Simulation summary

According to DFT (r2SCAN), the (001) surface of Y4HfN5 in I4/m, No. 87 has a surface energy γ of 1.18 J/m².
At the DFT (r2SCAN) level, the (101) surface of defect chalcopyrite CdAl2Te4 in I-4 shows a surface energy γ of 0.45 J/m².
According to r2SCANh, of the electrons alone, at long wavelengths, MgHgZn2S4 in I-4 has a birefringence Δn of 0.031 and a refr. index of 2.296.
At the DFT (r2SCAN) level, ScCoB4 in Pbam, No. 55 shows a formation energy from the elements of -0.65 eV atom⁻¹.
At the hybrid DFT (HSE06) level, ScInTe3 in Cmc2_1, No. 36 shows an assured DOS mass md* for holes from HSE06 of 0.36 m_e and a mean intralayer hole effective mass with the HSE06 hybrid functional of 0.403 m_e.
At the hybrid DFT (HSE06) level, corundum-type V2O3 in R-3c, No. 167 shows a calculated minimum direct band gap of 1.84 eV. When V2O3 (C2/c) is measured, the band gap is 0.6 eV (at an unstated temperature).
At the DFT (r2SCAN) level, Zr6CN2 in P-31m, No. 162 shows a mean interband contribution to Im ε between 800 and 2500 nm of 22.8, a volume-normalized absorption cross-section of a small spherical particle in water, averaged over λ = 700–1350 nm of 6.3 μm² per μm³ and a volume-normalized absorption cross-section of a small spherical particle in water, averaged over λ = 400–700 nm of 16.3 μm² per μm³.
At the a learned potential, harmonic, on a structure that the potential relaxed and DFT didn't level, calcium ferrite-type MgAl2O4 shows a lowest Γ-point optical phonon frequency from a machine-learned potential (negative if imaginary) of 121 cm^-1, an ω_max(Γ) (MLIP, no LO-TO splitting) of 877 cm^-1, a lowest vibrational wavenumber among modes that double the unit cell (machine-learned force field, negative when imaginary) of 93 cm^-1, a wavenumber of the largest imaginary mode from a machine-learned force field (written as negative, 0 if absent) of 0 cm^-1, a MLIP maximum phonon frequency of 958 cm^-1 and an average phonon frequency from a machine-learning interatomic potential of 469 cm^-1. Measurements on MgAl2O4 (cubic spinel, Fd-3m) find a highest zone-centre phonon of 782 cm⁻¹ (single crystal, Raman spectroscopy).
According to HSE06+D3, SnAsSe in Pnna, No. 52 has a formation energy from the elements of -0.22 eV atom⁻¹.
At the DFT (r2SCAN) level, the (20-23) surface of AlZr4N3 in P6_3/mmc, No. 194 shows a surface energy γ of 2.00 J/m².
According to DFT (r2SCAN), MnFe5 in Cmmm has a compression modulus of 150 GPa.
At the HSE06+D3 level, AgZn2GaTe4 in I-42m shows a calculated VBM–CBM gap of 1.87 eV.
At the Meep, on r2SCAN level, Sc5Zr3N8 in R-3m shows a wire-grid PER at 365 nm of 8.5 dB and a WGP transmittance at 365 nm of 79 %.
According to r2SCAN with independent particles and HSE06's gap, ilmenite-type CdGeO3 has a reciprocal dispersive power of 31.1, a polarization anisotropy of the absorption onset of 0.16 eV, a high-frequency dielectric constant ε∞ in the independent-particle approximation of 3.86, a maximum theoretical power conversion efficiency (PCE) of a solar absorber layer 500 nm thick of 0.7 % and an α at λ = 589 nm of 0.00 per μm.
At the r2SCAN+rVV10 level, LiBa2Pd in R3m, No. 160 shows a formation energy from the elements of -0.28 eV atom⁻¹.
At the hybrid DFT (HSE06) level, CuNpS2 in P2_1/c, No. 14 shows a calculated minimum direct band gap of 1.43 eV and a calculated band gap in the presence of spin-orbit coupling of 1.25 eV.